First-principles data

| crystal | symmetry | theory | result | measured |
|---|---|---|---|---|
| HgHfSe₂ | #166 | HSE06 hybrid DFT | theoretical energy band gap 0.8 eV | - |
| Lu₆MnSn₂ | #189 | r2SCAN meta-GGA | average volume per atom 26 Å^3/atom | - |
| Sr2Co2O5 | Pmc21 | r²SCAN+U | average volume per atom 13 Å^3/atom | Sr2Co2O5 (Ima2): volume = 13.36 Å³/atom (diffraction) |
| CaLaIO₆ | #163 | DFT (PBE) | theoretical smallest direct gap 2.36 eV | - |
| LuCd₂Al | #225 | r2SCAN meta-GGA | ΔHf -0.1 eV/atom | - |
| BaCaB₄O₈ | #3 | r2SCAN meta-GGA | average volume per atom 12 Å^3/atom | - |
| Bi2I3Cl3 | F222 | r²SCAN+rVV10 | average volume per atom 38 Å^3/atom | - |
| Mn₂OsSi | #216 | r2SCAN meta-GGA | maximum local magnetic moment 3.05 Bohr magnetons; magnetization 0.48 T; abs((N_↑ − N_↓)/(N_↑ + N_↓)) at EF 100 % | - |